{"formula": "hexagonal LiO", "sg": "P63/mmc", "case": "-0.8% biaxial strain in the (0001) plane", "xc": "PBEsol", "remark": "doubtful", "Tr(κ_L)/3 at 300 K [W/m·K]": 6.956, "κ_L along the c axis at 300 K [W/m·K]": 5.550, "direction-averaged lattice contribution to the thermal conductivity at 300 K with every element isotopically pure [W/m·K]": 7.028}
{"formula": "CdHg2S2Se", "sg": "Cmc21", "xc": "r2SCAN", "remark": "doubtful", "Tr(κ_L)/3 at 300 K [W/m·K]": 0.637, "direction-averaged lattice contribution to the thermal conductivity at 300 K with every element isotopically pure [W/m·K]": 0.639}
{"formula": "trigonal AlGaN₂", "sg": "P3m1", "case": "superlattice, 4/4 stacking", "xc": "r2SCAN", "Tr(κ_L)/3 at 300 K [W/m·K]": 132.4, "lattice thermal conductivity perpendicular to the c axis at 300 K [W/m·K]": 168.7, "κ_L along the c axis at 300 K [W/m·K]": 59.89, "direction-averaged lattice contribution to the thermal conductivity at 300 K with every element isotopically pure [W/m·K]": 144.6}
{"formula": "trigonal AlCNSi", "sg": "P3m1", "case": "+3% equibiaxial strain in (112̄0)", "xc": "PET-OMAD-S+D3(BJ) (machine-learned potential)", "Tr(κ_L)/3 at 300 K [W/m·K]": 213.2, "lattice thermal conductivity perpendicular to the c axis at 300 K [W/m·K]": 239.5, "κ_L along the c axis at 300 K [W/m·K]": 160.7, "direction-averaged lattice contribution to the thermal conductivity at 300 K with every element isotopically pure [W/m·K]": 219.3}
{"formula": "In4PAs2Sb", "sg": "Pmm2", "xc": "PBEsol", "remark": "doubtful: two programs disagree under PBEsol", "Tr(κ_L)/3 at 300 K [W/m·K]": 11.24}
{"formula": "alpha-germanium telluride", "sg": "R3m", "case": "P = 1 GPa", "xc": "PBEsol", "remark": "doubtful", "Tr(κ_L)/3 at 300 K [W/m·K]": 4.869, "lattice thermal conductivity perpendicular to the c axis at 300 K [W/m·K]": 5.101, "direction-averaged lattice contribution to the thermal conductivity at 300 K with every element isotopically pure [W/m·K]": 4.980, "experimental value": "GeTe (R3m) at ambient pressure: thermal conductivity = 2.04 W/(m K) (lattice part), thermal conductivity = 8 W/(m K) (300 K)"}
{"formula": "tetragonal AlGaP₂", "sg": "P4̄m2", "xc": "PET-OMat-S (machine-learned potential)", "Tr(κ_L)/3 at 300 K [W/m·K]": 39.07, "lattice thermal conductivity perpendicular to the c axis at 300 K [W/m·K]": 44.36, "κ_L along the c axis at 300 K [W/m·K]": 28.50, "direction-averaged lattice contribution to the thermal conductivity at 300 K with every element isotopically pure [W/m·K]": 40.16}
{"formula": "orthorhombic As₂B₃Sb", "sg": "Imm2", "case": "+2.4% equibiaxial strain in (010)", "xc": "PET-OMat-S (machine-learned potential)", "Tr(κ_L)/3 at 300 K [W/m·K]": 195.0, "direction-averaged lattice contribution to the thermal conductivity at 300 K with every element isotopically pure [W/m·K]": 228.7}
{"formula": "zinc-blende CdSe", "sg": "F-43m", "xc": "PBEsol", "Tr(κ_L)/3 at 300 K [W/m·K]": 9.143, "direction-averaged lattice contribution to the thermal conductivity at 300 K with every element isotopically pure [W/m·K]": 9.467, "experimental value": "CdSe (P63mc): thermal conductivity = 9 W/(m K) (300 K, approximate)"}
{"formula": "GaAlSb2", "sg": "R3m", "xc": "PET-OMat-S (machine-learned potential)", "Tr(κ_L)/3 at 300 K [W/m·K]": 28.07, "lattice thermal conductivity perpendicular to the c axis at 300 K [W/m·K]": 28.72, "κ_L along the c axis at 300 K [W/m·K]": 26.78, "direction-averaged lattice contribution to the thermal conductivity at 300 K with every element isotopically pure [W/m·K]": 28.51}
{"formula": "HfO2", "sg": "Pca21", "case": "-4.5% uniaxial strain along [001]", "xc": "PET-MAD-S 1.6 (machine-learned potential)", "Tr(κ_L)/3 at 300 K [W/m·K]": 13.26, "direction-averaged lattice contribution to the thermal conductivity at 300 K with every element isotopically pure [W/m·K]": 13.31, "experimental value": "unstrained HfO2 (phase not stated): thermal conductivity = 1.7 W/(m K) (298 K, typical insulator ceramic, specific gravity 9.0)"}
{"formula": "trigonal BeMg₇Se₈", "sg": "P3m1", "xc": "PET-OMat-S+D3(BJ) (machine-learned potential)", "Tr(κ_L)/3 at 300 K [W/m·K]": 8.020, "lattice thermal conductivity perpendicular to the c axis at 300 K [W/m·K]": 7.763, "κ_L along the c axis at 300 K [W/m·K]": 8.533, "direction-averaged lattice contribution to the thermal conductivity at 300 K with every element isotopically pure [W/m·K]": 8.424}
{"formula": "CuSbTe2", "sg": "Pnma", "xc": "r2SCAN", "remark": "doubtful", "Tr(κ_L)/3 at 300 K [W/m·K]": 1.252, "direction-averaged lattice contribution to the thermal conductivity at 300 K with every element isotopically pure [W/m·K]": 1.259, "experimental value": "CuSbTe2 (phase not stated): thermal conductivity = 1.34 W/(m K)"}
{"formula": "cubic aluminum nitride (AlN)", "sg": "F4̄3m", "xc": "PET-MAD-S 1.6 (machine-learned potential)", "Tr(κ_L)/3 at 300 K [W/m·K]": 293.8, "direction-averaged lattice contribution to the thermal conductivity at 300 K with every element isotopically pure [W/m·K]": 294.3, "experimental value": "AlN (P63mc): thermal conductivity = 260 W/(m K) (substrate ceramic)"}
{"formula": "cubic Hg₃MgTe₄", "sg": "P4̄3m", "xc": "PET-MAD-S 1.6 (machine-learned potential)", "Tr(κ_L)/3 at 300 K [W/m·K]": 0.980, "direction-averaged lattice contribution to the thermal conductivity at 300 K with every element isotopically pure [W/m·K]": 0.982}
{"formula": "AlBNP", "sg": "Pmc21", "xc": "PET-OMat-S+D3(BJ) (machine-learned potential)", "Tr(κ_L)/3 at 300 K [W/m·K]": 69.23, "direction-averaged lattice contribution to the thermal conductivity at 300 K with every element isotopically pure [W/m·K]": 70.05}
{"formula": "tolovkite (IrSSb)", "sg": "P2₁3", "xc": "PET-MAD-S 1.6 (machine-learned potential)", "Tr(κ_L)/3 at 300 K [W/m·K]": 22.46, "direction-averaged lattice contribution to the thermal conductivity at 300 K with every element isotopically pure [W/m·K]": 22.80}
{"formula": "ZnCd3S4", "sg": "P-43m", "xc": "PET-OMAD-S (machine-learned potential)", "Tr(κ_L)/3 at 300 K [W/m·K]": 11.71, "direction-averaged lattice contribution to the thermal conductivity at 300 K with every element isotopically pure [W/m·K]": 12.30}
{"formula": "rhombohedral CdHgS₂", "sg": "R3m", "xc": "r2SCAN", "remark": "doubtful", "Tr(κ_L)/3 at 300 K [W/m·K]": 1.692, "κ_L along the c axis at 300 K [W/m·K]": 1.347, "direction-averaged lattice contribution to the thermal conductivity at 300 K with every element isotopically pure [W/m·K]": 1.709}
{"formula": "orthorhombic GeO₄Ti", "sg": "Cmmm", "case": "P = 5 GPa", "xc": "PBEsol", "remark": "doubtful: two programs disagree under PBEsol", "Tr(κ_L)/3 at 300 K [W/m·K]": 22.49, "direction-averaged lattice contribution to the thermal conductivity at 300 K with every element isotopically pure [W/m·K]": 22.93}
{"formula": "tetragonal MgO₄Zn₃", "sg": "P4̄m2", "case": "+2% equibiaxial strain in (001)", "xc": "r2SCAN", "Tr(κ_L)/3 at 300 K [W/m·K]": 30.84, "lattice thermal conductivity perpendicular to the c axis at 300 K [W/m·K]": 33.61, "κ_L along the c axis at 300 K [W/m·K]": 25.28, "direction-averaged lattice contribution to the thermal conductivity at 300 K with every element isotopically pure [W/m·K]": 33.11}
{"formula": "orthorhombic Al₃GaSb₄", "sg": "Amm2", "xc": "PBEsol", "remark": "doubtful", "Tr(κ_L)/3 at 300 K [W/m·K]": 32.41, "direction-averaged lattice contribution to the thermal conductivity at 300 K with every element isotopically pure [W/m·K]": 33.00}
{"formula": "trigonal As₂Mg₂Zn", "sg": "P3m1", "case": "-1.5% equibiaxial strain in (0001)", "xc": "r2SCAN", "Tr(κ_L)/3 at 300 K [W/m·K]": 2.140, "lattice thermal conductivity perpendicular to the c axis at 300 K [W/m·K]": 2.553, "κ_L along the c axis at 300 K [W/m·K]": 1.313, "direction-averaged lattice contribution to the thermal conductivity at 300 K with every element isotopically pure [W/m·K]": 2.164}
{"formula": "tetragonal MgO₃Zn₂", "sg": "I4̄m2", "case": "P = 2 GPa", "xc": "PET-OMat-S (machine-learned potential)", "Tr(κ_L)/3 at 300 K [W/m·K]": 33.21, "lattice thermal conductivity perpendicular to the c axis at 300 K [W/m·K]": 36.64, "direction-averaged lattice contribution to the thermal conductivity at 300 K with every element isotopically pure [W/m·K]": 35.80}
{"formula": "tetragonal K₄SSe", "sg": "P4/mmm", "xc": "r2SCAN", "remark": "doubtful: two programs disagree under PBEsol", "Tr(κ_L)/3 at 300 K [W/m·K]": 2.662, "lattice thermal conductivity perpendicular to the c axis at 300 K [W/m·K]": 2.772}
{"formula": "trigonal BeSe₂TeZn₂", "sg": "P3m1", "xc": "r2SCAN", "Tr(κ_L)/3 at 300 K [W/m·K]": 16.95, "lattice thermal conductivity perpendicular to the c axis at 300 K [W/m·K]": 18.62, "κ_L along the c axis at 300 K [W/m·K]": 13.62, "direction-averaged lattice contribution to the thermal conductivity at 300 K with every element isotopically pure [W/m·K]": 18.20}
{"formula": "2H-WS2", "sg": "P63/mmc", "xc": "PET-OMat-S+D3(BJ) (machine-learned potential)", "Tr(κ_L)/3 at 300 K [W/m·K]": 127.4, "lattice thermal conductivity perpendicular to the c axis at 300 K [W/m·K]": 189.6, "κ_L along the c axis at 300 K [W/m·K]": 3.054, "direction-averaged lattice contribution to the thermal conductivity at 300 K with every element isotopically pure [W/m·K]": 177.7, "experimental value": "thermal conductivity = 53 W/(m K) (bilayer), thermal conductivity = 124 W/(m K) (in the basal plane, 295 K), thermal conductivity = 2.9 W/(m K) (along c, 295 K, frequency-domain thermoreflectance)"}
{"formula": "trigonal GeSi₂", "sg": "P3̄m1", "case": "P = 1.5 GPa", "xc": "PET-OMat-S (machine-learned potential)", "Tr(κ_L)/3 at 300 K [W/m·K]": 66.28, "lattice thermal conductivity perpendicular to the c axis at 300 K [W/m·K]": 72.74, "κ_L along the c axis at 300 K [W/m·K]": 53.36, "direction-averaged lattice contribution to the thermal conductivity at 300 K with every element isotopically pure [W/m·K]": 76.39}
{"formula": "rhombohedral CaLi₄P₂", "sg": "R3̄m", "xc": "r2SCAN", "Tr(κ_L)/3 at 300 K [W/m·K]": 3.632, "lattice thermal conductivity perpendicular to the c axis at 300 K [W/m·K]": 4.020, "κ_L along the c axis at 300 K [W/m·K]": 2.856, "direction-averaged lattice contribution to the thermal conductivity at 300 K with every element isotopically pure [W/m·K]": 3.676}
{"formula": "Mg2Zn3O5", "sg": "I-4m2", "case": "-2% biaxial strain in the (001) plane", "xc": "r2SCAN", "Tr(κ_L)/3 at 300 K [W/m·K]": 30.09, "lattice thermal conductivity perpendicular to the c axis at 300 K [W/m·K]": 35.55, "direction-averaged lattice contribution to the thermal conductivity at 300 K with every element isotopically pure [W/m·K]": 32.43}
{"formula": "zinc blende gallium nitride", "case": "P = 8 GPa", "xc": "PBEsol", "Tr(κ_L)/3 at 300 K [W/m·K]": 252.4, "direction-averaged lattice contribution to the thermal conductivity at 300 K with every element isotopically pure [W/m·K]": 338.4, "experimental value": "GaN (wurtzite, P63mc) at ambient pressure: thermal conductivity = 2.2 W/(cm K) (300 K)"}
{"formula": "beta-silicon nitride", "case": "uniaxial strain ε = +2% along [0001]", "xc": "PET-OMat-S (machine-learned potential)", "Tr(κ_L)/3 at 300 K [W/m·K]": 149.3, "lattice thermal conductivity perpendicular to the c axis at 300 K [W/m·K]": 106.5, "κ_L along the c axis at 300 K [W/m·K]": 234.8, "direction-averaged lattice contribution to the thermal conductivity at 300 K with every element isotopically pure [W/m·K]": 155.8, "experimental value": "unstrained Si3N4 (P63/m): thermal conductivity = 29 W/(m K) (ceramic, hot-pressed sintered body), thermal conductivity = 69 W/(m K) (in the basal plane, 300 K); unstrained Si3N4 (β, P63/m): thermal conductivity = 180 W/(m K) (along c, from thermal diffusivity)"}